HSE06 gives In8N5P3 (P3m1) a mean atomic volume of 18.8 A^3/atom.

PBEsol predicts that zinc blende magnesium selenide (-0.75% biaxial strain in the (110) plane) has a calculated energy band gap of 2.51 eV. As measured, unstrained MgSe (zinc blende, F-43m) has a band gap of 4.05 eV (300 K).

PET-OMat-S+D3(BJ) (machine-learned potential) predicts that CsCl-type KH (Pm-3m) (-2.4% biaxial strain in the (001) plane) has a mean atomic volume of 17.6 A^3/atom. Experimentally, unstrained KH (Fm-3m) has a volume of 23.15 Å³/atom (diffraction).

SevenNet-l3i5 (machine-learned potential) predicts that InYLiCa (F-43m, #216) has a formation enthalpy of -0.31 eV/atom.

r²SCAN gives Pb2Be2P3Sb (C2, #5) a mean bond length between the Pb site and its 4 nearest neighbours of 2.699 Å.

mBEEF gives SrBa3S4 (P4/mmm) (remark: doubtful) an electron effective mass m* of 0.49 m_0.

PET-OMat-S (machine-learned potential) gives AlCo2Ta (P4/mmm, #123) a minimum optical phonon frequency ω_min at the Γ point (imaginary modes negative) of 137.8 1/cm.

r²SCAN gives alpha-quartz germanium dioxide (-1.6% uniaxial strain along [1-100]) a strain energy per atom of 0.569 meV atom⁻¹ and a uniaxial tensile stress (negative in compression) of -0.841 GPa.

HSE06 gives BaAl2O4 (C2) (-3.6% uniaxial strain along [001]) a calculated energy band gap of 5.97 eV. When BaAl2O4 (P63) is measured, the optical gap is 6.5 eV (roughly, at 10 K, by ultraviolet excitation spectroscopy, on a powder).

r²SCAN predicts that VW2C2 (Immm) has a mean atomic volume of 11.1 A^3/atom.

PBEsol predicts that Mo3TiCN3 (P3m1, #156) has a minimum optical phonon frequency ω_min at the Γ point (imaginary modes negative) of 138.4 1/cm, a phonon resistivity ρph perpendicular to c at T = 300 K of 47.84 μΩ-cm, a 300 K lattice-scattering resistivity along c of 210.6 μΩ-cm, an EPC constant λ of 0.718 and an average distance an electron travels between collisions at 300 K of 2.173 nm.

r²SCAN gives Na2GeTeO6 (R-3, #148) a mean atomic volume of 10.4 A^3/atom. Experiment gives Na2GeTeO6 (P-31c) a volume of 11.96 Å³/atom (diffraction).